First-principles data

crystal; space group; system; functional; theoretical bandgap [eV]; experiment
VSiC2; R3m; (11-20) surface, 6.2 Å film; DFT-PBE; 0.00; -
ordered InAs0.5Sb0.5; P3m1; (11-20) surface, 4.4 Å film; PBE+D3(BJ); 1.55; InAs0.5Sb0.5 (alloy, zinc blende, F-43m): band gap 0.11 eV (film, 5 K, magneto-infrared transmission)
KInS2; R-3m; -; GLLB-SC; 3.82; -
Pb2BiSb3O6S6; P1; -; HSE06@PBE; 1.33; -